hexagonal PbTe (space group P6_3/mmc) (-0.8% strain applied along the [11-20] axis) was studied in GAM, where its V/N equals 39.1 Å3/atom. In experiments on unstrained PbTe (Fm-3m), the volume is 29.18 Å³/atom (diffraction). monoclinic CsRbSb2F8 (space group C2) was studied in DFT (PBEsol), where its V/N equals 20.5 Å3/atom. Within MACE-MPA-0 (machine-learned potential), orthorhombic Rb4HICl2 (space group Cmmm) is found to have a bulk modulus B0 of 15 GPa. cubic LiRbKSb (space group F-43m) was studied in PET-OMat-S+D3(BJ) (machine-learned potential), where its V/N equals 35.6 Å3/atom. Within r2SCAN meta-GGA, C5Si3 (space group Amm2) is found to have a V/N of 9.8 Å3/atom. Within r²SCAN+D3(BJ), thortveitite-type In2Ge2O7 (space group C2/m) is found to have an E_form of -1.87 eV/atom. Lu2Hf2O7 pyrochlore was studied in r²SCAN+D3(BJ)-ATM (remark: without LO-TO splitting), where its highest-frequency Γ mode without LO–TO splitting equals 815 cm^-1. Within DFT-LDA, Ca2SeS (space group R-3m) is found to have a V/N of 23.2 Å3/atom. Within r2SCAN meta-GGA, tetragonal NbPtSi2 (space group P4/nmm) (cell parameters taken from NbNiSi2) is found to have a N(E) within ~0.2 eV of EF of 0.428 states/eV per atom. Mo8CuAg (space group P-1) was studied in r2SCAN meta-GGA, where its E_form equals 0.33 eV/atom. Within r2SCAN meta-GGA, Mg2Zn3CdSe2Te4 (space group C2) is found to have a V/N of 29.0 Å3/atom. BaMg2Bi2O8 (space group R-3) was studied in PET-OMat-S+D3(BJ) (machine-learned potential), where its lowest optical-branch frequency at the BZ center (negative for an imaginary mode) equals 78.40 cm^-1.